Relaxed structures from a DFT study of interstitial F in LaAlO3 (R-3c)

They can include metastable forms and reference structures, such as a clean host or a free molecule. Learned potentials proposed many of the starting structures, and made any amorphous part.

A periodic cell (Al16FLa16O48, net moment 1 μB), relaxed in HSE06:
81
Lattice="-5.3688 3.0997 8.7405 -5.3688 -3.0997 -8.7405 0 -6.1993 8.7405" pbc="T T T"
La -5.362 -3.132 -5.52
Al -5.353 -6.19 -4.346
O -5.076 -2.081 -3.507
O -5.155 -4.663 -3.229
O -6.977 -2.536 -3.206
F -3.122 -2.457 -2.929
Al -5.452 -3.154 -2.096
La -5.363 -6.195 -1.068
O -6.73 -4.054 -1.131
La -8.06 -1.542 -1.072
O -4.085 -3.761 -0.953
O -5.595 -1.589 -1.008
La -2.624 -1.473 -0.91
Al -8.045 -4.654 0.025
Al -2.676 -4.612 -0.022
O -6.683 -5.532 1.048
O -4.012 -0.868 1.033
O -9.377 -0.85 1.038
O -5.155 -7.736 1.105
O -7.848 -3.072 1.091
La -5.359 -3.105 1.107
O -2.457 -3.075 1.093
O -3.977 -5.304 1.205
O -1.34 -0.658 1.175
O -6.698 -0.611 1.217
Al -5.333 -6.207 2.224
Al -8.032 -1.525 2.203
Al -2.673 -1.549 2.223
O -6.712 -7.099 3.216
O -9.394 -2.423 3.192
O -4.022 -2.443 3.183
La -5.322 0.003 3.24
O -5.549 -4.652 3.306
La -2.659 -4.66 3.277
La -8.048 -4.648 3.282
O -8.225 0.009 3.337
O -2.867 -0.001 3.285
O -3.956 -6.844 3.371
O -6.707 -2.236 3.366
O -1.342 -2.219 3.386
Al -5.336 -3.079 4.365
O -6.343 0.835 5.156
O -7.859 -6.151 5.442
O -3.964 -3.961 5.368
O -9.332 -3.944 5.372
La -8.008 -1.649 5.445
O -2.446 -6.207 5.459
La -5.386 -6.047 5.472
La -2.69 -1.601 5.481
O -5.14 -1.544 5.457
O -1.296 -3.77 5.589
O -6.655 -3.747 5.579
O -3.945 0.928 5.64
Al -5.337 0.035 6.524
Al -2.657 -4.665 6.567
Al -8.046 -4.643 6.569
O -6.751 -0.829 7.474
O -4.028 -5.553 7.551
O -9.401 -5.517 7.562
O -6.716 -5.313 7.736
O -8.236 -3.089 7.657
La -5.355 -3.062 7.665
O -2.884 -3.124 7.684
O -5.542 1.555 7.683
O -1.347 -5.317 7.77
O -4.057 -0.694 7.766
Al -10.711 -6.181 8.749
Al -5.369 -6.195 8.743
O -6.634 -2.358 9.683
La -8.033 -4.619 9.829
O -5.137 -4.612 9.797
La -5.33 -0.002 9.842
La -2.662 -4.616 9.86
O -3.972 -2.198 9.965
Al -5.345 -3.076 10.91
O -6.73 -3.913 11.808
O -5.538 -1.539 12.03
O -4.04 -3.781 12.111
Al -7.885 -4.61 13.059
Al -2.697 -4.642 13.127
La -5.317 -3.112 14.208

A periodic cell (Al16FLa16O48, charge -1), relaxed in HSE06 with forces of up to 0.14 eV/Å left:
81
Lattice="-5.3688 3.0997 8.7405 -5.3688 -3.0997 -8.7405 0 -6.1993 8.7405" pbc="T T T"
La -5.378 -3.069 -5.428
Al -8.051 -1.564 -4.327
Al -2.686 -1.572 -4.313
O -4.496 -2.007 -3.534
O -6.833 -2.549 -3.314
O -5.146 -4.667 -3.232
F -2.698 -2.758 -2.645
Al -5.385 -3.059 -2.209
La -5.38 -6.159 -1.083
O -6.717 -3.977 -1.14
La -8.052 -1.552 -1.086
O -5.575 -1.506 -1.101
O -4.114 -3.722 -0.926
La -2.697 -1.393 -0.889
Al -5.36 -9.276 0.015
Al -8.054 -4.636 0.004
Al -2.687 -4.605 -0.035
O -6.722 -5.547 1.025
O -9.408 -0.878 1.034
O -4.058 -0.879 1.042
O -5.175 -7.733 1.103
O -4.03 -5.278 1.146
O -7.866 -3.099 1.115
La -5.37 -3.098 1.082
O -2.462 -3.077 1.114
O -6.732 -0.643 1.18
O -1.369 -0.642 1.175
Al -5.349 -6.182 2.186
Al -8.057 -1.534 2.194
Al -2.679 -1.541 2.234
O -6.705 -7.076 3.229
O -9.387 -2.433 3.21
O -4.018 -2.436 3.196
La -5.364 0.009 3.229
O -3.954 -6.77 3.271
La -8.061 -4.669 3.267
La -2.675 -4.672 3.261
O -5.572 -4.632 3.259
O -8.221 0.001 3.333
O -2.887 0.026 3.265
O -6.707 -2.232 3.356
O -1.338 -2.175 3.398
Al -5.333 -3.097 4.359
Al -0.007 -3.098 4.372
O -6.245 0.903 5.092
La -5.377 -6.137 5.448
O -9.351 -3.986 5.351
O -3.993 -4.003 5.356
La -8.035 -1.772 5.397
O -2.513 -6.259 5.539
O -7.849 -6.193 5.482
O -5.155 -1.559 5.469
La -2.684 -1.532 5.488
O -6.67 -3.783 5.558
O -1.314 -3.796 5.553
O -3.899 0.887 5.666
Al -5.351 0.032 6.525
Al -8.06 -4.673 6.579
Al -2.681 -4.642 6.562
O -9.417 -5.533 7.564
O -4.041 -5.482 7.612
O -8.277 -3.081 7.622
O -2.876 -3.072 7.632
O -6.632 -0.934 7.589
La -5.372 -3.064 7.662
O -5.589 1.561 7.665
O -6.734 -5.271 7.764
O -1.367 -5.282 7.778
O -4.028 -0.651 7.767
Al -5.404 -6.166 8.747
O -6.706 -2.418 9.718
La -5.359 0.004 9.812
La -8.058 -4.602 9.874
O -5.176 -4.635 9.856
La -2.68 -4.612 9.866
O -4.01 -2.227 9.926
Al -5.388 -3.083 10.927
O -6.78 -3.882 11.867
O -5.553 -1.516 11.987
O -4.035 -3.756 12.128
La -5.363 -3.134 14.2

A periodic cell (Al16FLa16O48, charge +1), relaxed in DD-RSH-CAM with forces of up to 0.17 eV/Å left:
81
Lattice="-5.3688 3.0997 8.7405 -5.3688 -3.0997 -8.7405 0 -6.1993 8.7405" pbc="T T T"
La -5.277 -3.13 -5.606
O -5.83 -2.29 -3.445
O -7.194 -2.439 -3.25
O -5.03 -4.673 -3.164
F -3.665 -2.288 -3.054
Al -5.265 -3.221 -1.989
O -6.661 -4.014 -1.162
La -5.326 -6.227 -1.06
O -5.508 -1.59 -1.065
La -8.05 -1.526 -1.065
La -2.575 -1.502 -0.964
O -3.958 -3.745 -0.897
Al -7.998 -4.64 0.004
Al -5.325 -0.02 0.003
O -6.64 -5.519 1.014
O -9.34 -0.852 1.017
O -3.968 -0.907 0.994
O -5.132 -7.752 1.12
O -7.825 -3.085 1.094
O -3.93 -5.355 1.244
La -5.328 -3.098 1.151
O -2.411 -3.106 1.161
O -6.654 -0.671 1.194
O -1.294 -0.674 1.171
Al -5.337 -6.21 2.225
Al -8 -1.539 2.193
Al -2.652 -1.527 2.223
O -6.749 -7.064 3.186
O -9.379 -2.388 3.188
O -4.006 -2.413 3.208
O -2.911 0.06 3.21
O -5.513 -4.65 3.302
La -8.027 -4.627 3.276
La -2.641 -4.638 3.286
O -8.193 0.018 3.299
La -5.346 0.013 3.28
O -6.686 -2.232 3.374
O -1.319 -2.138 3.443
O -4.047 -6.921 3.475
Al -10.683 -3.064 4.399
Al -5.324 -3.089 4.374
O -9.32 -3.973 5.348
O -6.632 0.683 5.328
O -7.85 -6.152 5.437
O -3.943 -3.958 5.371
O -2.448 -6.206 5.482
La -5.347 -6.069 5.48
La -7.939 -1.599 5.473
O -5.153 -1.554 5.474
La -2.702 -1.644 5.491
O -4.095 0.958 5.502
O -6.625 -3.775 5.573
O -1.27 -3.762 5.58
Al -8.024 -4.644 6.549
Al -5.338 0.032 6.537
Al -2.637 -4.658 6.571
O -9.383 -5.499 7.563
O -4.007 -5.525 7.558
O -8.196 -3.089 7.646
O -6.687 -0.839 7.562
O -6.694 -5.338 7.736
La -5.326 -3.084 7.674
O -2.838 -3.097 7.652
O -3.975 -0.644 7.71
O -5.503 1.57 7.665
O -1.322 -5.317 7.761
Al -10.689 -6.182 8.736
Al -7.992 -1.543 8.771
O -6.627 -2.42 9.707
La -7.983 -4.635 9.805
O -5.141 -4.648 9.834
La -2.655 -4.625 9.838
La -5.303 -0.019 9.831
O -3.966 -2.202 9.91
Al -5.341 -3.066 10.908
O -6.714 -3.92 11.886
O -5.542 -1.491 11.99
O -4.059 -3.693 12.084
Al -2.791 -4.567 13.031
Al -7.927 -4.606 13.072
La -5.332 -3.071 14.211

A periodic cell (Al16FLa16O48, net moment 1 μB), relaxed in DD-RSH-CAM:
81
Lattice="-5.3688 3.0997 8.7405 -5.3688 -3.0997 -8.7405 0 -6.1993 8.7405" pbc="T T T"
La -5.358 -3.131 -5.521
Al -5.355 -6.191 -4.344
O -5.07 -2.098 -3.48
O -5.171 -4.67 -3.224
O -6.973 -2.535 -3.208
F -3.116 -2.436 -2.957
Al -5.466 -3.162 -2.086
La -5.361 -6.195 -1.07
O -6.737 -4.049 -1.124
La -8.06 -1.538 -1.077
O -4.085 -3.764 -0.961
O -5.595 -1.595 -0.996
La -2.62 -1.474 -0.917
Al -8.046 -4.656 0.027
Al -2.677 -4.613 -0.022
O -4.007 -0.864 1.029
O -9.376 -0.845 1.039
O -5.166 -7.738 1.108
O -6.683 -5.531 1.051
O -7.86 -3.072 1.093
La -5.363 -3.107 1.105
O -2.471 -3.074 1.09
O -3.974 -5.31 1.204
O -1.335 -0.667 1.175
O -6.693 -0.619 1.22
Al -5.333 -6.207 2.224
Al -8.031 -1.523 2.203
Al -2.673 -1.549 2.221
O -6.711 -7.095 3.223
O -9.399 -2.409 3.196
O -4.027 -2.436 3.182
La -5.317 0.006 3.241
O -5.539 -4.653 3.308
La -2.654 -4.661 3.282
La -8.047 -4.643 3.283
O -8.211 0.014 3.332
O -2.858 -0.003 3.283
O -3.959 -6.851 3.372
O -6.71 -2.24 3.367
O -1.345 -2.224 3.383
Al -5.337 -3.077 4.366
Al -2.696 1.551 4.393
O -6.34 0.839 5.156
O -7.867 -6.149 5.444
O -3.966 -3.961 5.369
O -9.328 -3.938 5.372
La -8.015 -1.646 5.449
O -2.446 -6.201 5.452
La -5.391 -6.043 5.469
La -2.692 -1.598 5.48
O -5.148 -1.544 5.456
O -6.652 -3.751 5.58
O -1.294 -3.775 5.588
O -3.948 0.926 5.637
Al -5.335 0.039 6.519
Al -2.655 -4.665 6.565
Al -8.048 -4.642 6.57
O -4.033 -5.553 7.545
O -6.755 -0.819 7.472
O -9.406 -5.507 7.564
O -6.717 -5.318 7.733
O -8.226 -3.088 7.657
La -5.351 -3.056 7.667
O -2.875 -3.126 7.685
O -5.533 1.557 7.684
O -1.351 -5.322 7.771
O -4.057 -0.695 7.764
Al -10.711 -6.182 8.749
Al -5.37 -6.197 8.743
O -6.634 -2.355 9.684
La -8.036 -4.626 9.829
O -5.146 -4.613 9.796
La -5.333 -0.007 9.842
La -2.665 -4.62 9.86
O -3.969 -2.206 9.964
Al -5.343 -3.076 10.909
O -6.728 -3.905 11.808
O -5.524 -1.538 12.029
O -4.036 -3.785 12.108
Al -7.87 -4.607 13.056
La -5.316 -3.117 14.207

A periodic cell (Al16FLa16O48, charge -1), relaxed in DD-RSH-CAM with forces of up to 0.13 eV/Å left:
81
Lattice="-5.3688 3.0997 8.7405 -5.3688 -3.0997 -8.7405 0 -6.1993 8.7405" pbc="T T T"
La -5.377 -3.067 -5.426
Al -8.052 -1.565 -4.325
Al -2.687 -1.573 -4.311
O -4.493 -2.015 -3.53
O -6.833 -2.54 -3.312
O -5.161 -4.668 -3.233
F -2.694 -2.756 -2.649
Al -5.389 -3.058 -2.21
La -5.378 -6.157 -1.085
O -6.724 -3.969 -1.138
La -8.051 -1.551 -1.087
O -5.57 -1.506 -1.101
O -4.114 -3.73 -0.932
La -2.692 -1.394 -0.892
Al -5.359 -9.274 0.015
Al -8.053 -4.636 0.005
Al -2.686 -4.605 -0.035
O -6.718 -5.541 1.025
O -9.403 -0.871 1.035
O -4.053 -0.874 1.038
O -5.184 -7.732 1.103
O -4.026 -5.286 1.143
O -7.875 -3.099 1.116
La -5.37 -3.098 1.079
O -2.472 -3.078 1.115
O -1.365 -0.653 1.17
O -6.727 -0.65 1.181
Al -5.348 -6.181 2.185
Al -8.057 -1.534 2.195
Al -2.68 -1.541 2.233
O -6.708 -7.068 3.23
O -9.391 -2.422 3.213
O -4.022 -2.427 3.198
La -5.363 0.011 3.232
O -3.961 -6.775 3.268
La -8.059 -4.666 3.268
La -2.674 -4.675 3.261
O -5.561 -4.631 3.258
O -8.213 0.005 3.332
O -2.879 0.024 3.265
O -6.711 -2.235 3.359
O -1.343 -2.181 3.397
Al -5.333 -3.097 4.359
Al -0.008 -3.098 4.371
O -6.247 0.902 5.101
La -5.376 -6.142 5.447
O -9.349 -3.978 5.352
O -3.992 -4 5.357
La -8.039 -1.77 5.401
O -2.522 -6.26 5.537
O -7.857 -6.194 5.484
O -5.162 -1.56 5.471
La -2.686 -1.531 5.489
O -6.671 -3.784 5.556
O -1.311 -3.804 5.55
O -3.895 0.875 5.662
Al -5.346 0.032 6.526
Al -8.06 -4.673 6.579
Al -2.682 -4.643 6.561
O -9.42 -5.524 7.566
O -4.043 -5.478 7.612
O -8.267 -3.081 7.621
O -2.867 -3.073 7.632
O -6.633 -0.925 7.594
La -5.372 -3.061 7.661
O -5.575 1.562 7.666
O -6.737 -5.279 7.762
O -1.371 -5.29 7.776
O -4.027 -0.658 7.768
Al -5.405 -6.165 8.747
O -6.703 -2.412 9.72
La -5.361 0.003 9.811
La -8.059 -4.602 9.875
O -5.186 -4.636 9.857
La -2.681 -4.616 9.865
O -4.006 -2.236 9.926
Al -5.388 -3.083 10.927
O -6.781 -3.874 11.869
O -5.543 -1.515 11.986
O -4.037 -3.761 12.128
La -5.366 -3.138 14.199
